Calculated properties

[DFT-r2SCAN] Ta5Nb (space group P-3m1), -0.75% uniaxial strain along [0001]: calculated band gap = 0.00 eV
[HSE06+D3(BJ)] C9H5N (space group P-1), +1.5% biaxial strain in the (010) plane (remark: doubtful: the cell may not be fully relaxed): effective mass of electrons = 2.19 m0
[DFT-HSE06] 2H-strontium nickelate, at 9 GPa: unit-cell parameter a = 5.247 Å, unit-cell edge length c = 4.647 Å, density = 5.825 g/cm^3, average nearest-neighbor distance ⟨d_NN⟩ = 1.993 Å, distance from nickel to the closest atom in its first coordination shell = 1.835 Å, d_max from Ni to its first coordination shell = 1.835 Å; vs lab value: SrNiO3 (P63/mmc) at ambient pressure: a = 5.354, c = 4.856 Å (powder X-ray diffraction)
[DFT-PBEsol] tetragonal TaPd2Ni (space group I4/mmm, tetragonal): min. optical phonon freq. at Γ (imag. as negative) = 137.7 cm^-1